Computed values

Compound & Symmetry & System & Theory & Remark & Result & experiment \\
\hline
Na4BN2Cl & P4/mmm & - & PET-OMat-S (machine-learned potential) & - & elastic tensor component C11 49.46 GPa; elastic tensor component C12 16.01 GPa; elastic tensor component C13 0.00 GPa; elastic tensor component C33 -0.09 GPa; elastic tensor component C44 0.16 GPa & - \\
Sn & Pm-3m & at 0.5 GPa & PET-MAD-S 1.6 (machine-learned potential) & - & bulk elastic modulus 46 GPa & Sn (I41/amd) at ambient pressure: bulk modulus 58.2 GPa (cast) \\
Sc2O2Se & I4/mmm & - & LDA & - & enthalpy of formation -3.20 eV atom⁻¹ & - \\
ordered Sc0.5Al0.5N & P4/mmm & (110)-plane biaxial strain: +1.6% & PBE & - & lowest Γ-point phonon frequency excluding acoustic modes (imaginary reported as negative) -63.42 cm^-1 & - \\
CsMgVF6 & Imma & - & PBE+U & - & largest on-site spin moment 1.900 Bohr magnetons & - \\
Al2TeSe & P3m1 & - & r²SCAN & - & direction-averaged hole mass mh (harmonic mean) 0.431 m_0 & - \\
In8Se7S & P3m1 & - & MACE-MPA-0+D3(BJ) (machine-learned potential) & - & elastic tensor component C44 9.40 GPa; Poisson's ratio (Hill) 0.269 & - \\
NbMoS3Se & P3m1 & - & GFN1-xTB (tight binding) & doubtful: it relaxed to a cell whose proportions differ from the given one's by over 8% & atomic volume 17.4 A^3/atom & - \\
CoNiAl2 & Pm & +1.6% biaxial strain in the (001) plane & PBE & - & density of states within about 0.2 eV of the Fermi energy 0.643 states/eV per atom; spin polarization near the Fermi level -15.58 %; largest on-site spin moment 0.528 Bohr magnetons & - \\
BaPbTi2O6 & Pmm2 & - & PBEsol & - & atomic volume 12.7 A^3/atom & - \\
Bh CoPt & - & - & PBEsol & - & lattice parameter a 2.680 Å; lattice parameter c 4.202 Å; crystallographic density Dx 16.13 g/cc; nearest-neighbor distance averaged over all atoms 2.609 Å; minimum first-shell distance around Co 2.609 Å; maximum distance from Co to its first-shell neighbors 2.680 Å & CoPt (P4/mmm): density 15.5 g/cm³ (equiatomic permanent-magnet alloy) \\
PbBi2TiO6 & R3 & - & r²SCAN & - & lowest Γ-point phonon frequency excluding acoustic modes (imaginary reported as negative) 83.07 cm^-1 & - \\
CaCdAsBr & Pmm2 & - & PBE & - & static dielectric constant ε0 9.9 & - \\
NaLaVO4 & I4mm & - & PBE & - & net magnetization 0.12 μB per atom & - \\
Cu6InBi & Pmm2 & - & PET-OMat-S (machine-learned potential) & - & bulk elastic modulus 90 GPa & - \\
In3GaP4 & R3m & -1% uniaxial strain along [0001] & PET-OMat-S (machine-learned potential) & - & strain energy per atom 0.858 meV per atom; uniaxial stress (+ tensile, − compressive) -1.111 GPa & - \\
Mn3PtNi2Sb3 & P3m1 & ε_biax = -3% in the (0001) plane, all other strains zero & PBEsol & - & net magnetization 1.33 μB per atom & - \\
Ga3NAs2 & I-4m2 & - & PBE & - & lowest Γ-point phonon frequency excluding acoustic modes (imaginary reported as negative) 66.64 cm^-1 & - \\
V2H & C222 & - & r²SCAN & - & atomic volume 9.7 A^3/atom & - \\
TiMoN2 & P3m1 & - & PET-OMat-S (machine-learned potential) & - & enthalpy of formation -0.81 eV atom⁻¹ & - \\
MgZn5O6 & Cm & - & PBE & - & atomic volume 12.4 A^3/atom & - \\
alpha-PbO & - & - & rev-vdW-DF2 & - & atomic volume 20.5 A^3/atom & volume 19.83 Å³/atom (295 K, diffraction) \\
Sr2Ag5Zn5 & P6mm & - & PBE & - & enthalpy of formation -0.21 eV atom⁻¹ & - \\
TiSiAs2O & Cm & - & r²SCAN & doubtful: it includes the strain energy of another functional's geometry & enthalpy of formation -1.01 eV atom⁻¹ & - \\
CdZnSeTe & P3m1 & (11-20)-plane biaxial strain: +1.5% & LDA & - & direction-averaged hole mass mh (harmonic mean) 0.168 m_0; strain energy per atom 3.339 meV per atom; average in-plane stress (tensile positive) 1.298 GPa & - \\
CoFe & R-3m & - & PBEsol & - & enthalpy of formation 0.08 eV atom⁻¹ & - \\
Sr3SnSe & P3m1 & - & PBEsol & - & enthalpy of formation -0.98 eV atom⁻¹ & - \\
BaNa2S2 & P-3m1 & - & LDA & - & bulk elastic modulus 42 GPa & - \\
Cu2InAlO4 & P2/m & ε_biax = -2.4% in the (001) plane, all other strains zero & PBEsol+U & - & theoretical smallest valence-to-conduction band gap at the same k-point 1.321 eV & - \\
cubic CsPbF3 & - & ε_biax = +1.5% in the (001) plane, all other strains zero & PBEsol & - & strain energy per atom 2.637 meV per atom; average in-plane stress (tensile positive) 1.555 GPa & - \\
alpha-MoSi2 & I4/mmm & - & PET-MAD-S 1.6 (machine-learned potential) & - & atomic volume 13.3 A^3/atom & volume 13.42 Å³/atom (diffraction) \\
LiCuIn2Se4 & I-4 & - & MACE-MPA-0+D3(BJ) (machine-learned potential) & - & atomic volume 24.8 A^3/atom & - \\